Computed values

[r2SCAN meta-GGA] monoclinic GaCo2LiO4 (C2/m), +1% isotropic strain within the (001) plane (remark: doubtful): N(E) within ~0.2 eV of E_F = 0.052 states/eV per atom
[DFT (PBEsol)] InS, sheet: E_vac − E_CBM = 4.49 eV
[DFT (PBEsol)] stannite Cu2HgGeS4 (I-42m), +1.5% biaxial strain in the (001) plane: E_strained − E_unstrained = 2.184 meV per atom, average in-plane stress (σ_xx + σ_yy)/2 (tensile > 0) = 1.202 GPa
[r²SCAN+D3(BJ)] TaMoS3Se (P3m1): density = 6.490 g/cc, average nearest-neighbour interatomic distance = 2.455 Å, lattice parameter a = 3.281 Å, length of lattice vector c = 12.41 Å, mean bond length between the Mo site and its 6 nearest neighbours = 2.473 Å
[DFT (PBE)] AlB2-type NbB2 (P6/mmm): resistivity–mean free path product in the basal plane = 6.110 10⁻¹⁶ Ω m², ρ_0 × λ (∥ c) = 5.879 10⁻¹⁶ Ω m²
[PET-OMAD-S+D3(BJ) (machine-learned potential)] NaAsSSe (R3m): volume per atom = 20.3 A^3/atom
[MACE-MPA-0 (machine-learned potential)] V2Al5 (P4/mbm), -1% uniaxial strain along [100]: volume per atom = 15.7 A^3/atom
[PET-MAD-S 1.6 (machine-learned potential)] trigonal SnGe2Se3 (P-3m1), +1% isotropic strain within the (0001) plane: volume per atom = 24.3 A^3/atom
[DFT-LDA] MoSeTe (P-6m2), +1% biaxial strain in the (0001) plane: m_e* = 0.70 m_0
[GFN1-xTB (tight binding)] monoclinic CSi9 (Cm): volume per atom = 19.4 A^3/atom
[MACE-MPA-0 (machine-learned potential)] tetragonal AlCoNiTi (P4mm): lowest zone-centre optic mode frequency (negative when imaginary) = 165.2 cm-1
[DFT (PBE)] rhombohedral Zn7CdTe8 (R3m): harmonic average of the effective mass of holes over crystal directions = 0.282 m_0
[DFT (PBEsol)] orthorhombic Al2SiO5 (Pnnm): volume per atom = 10.8 A^3/atom [measured: volume = 10.70 Å³/atom (298 K, diffraction)]
[PET-OMat-S (machine-learned potential)] monoclinic Sn2Pd3Ni3 (Pm) (remark: without LO-TO splitting): highest optical phonon frequency at Γ = 220 cm-1
[GW (G0W0 from PBE)] orthorhombic SnSi3C4 (Pmm2): calculated E_g^dir = 1.958 eV
[DFT (PBE)] W2MoSi6 (C2/m): shortest W–X distance (X in the first shell) = 2.625 Å, longest center-to-vertex distance in the W coordination polyhedron = 2.635 Å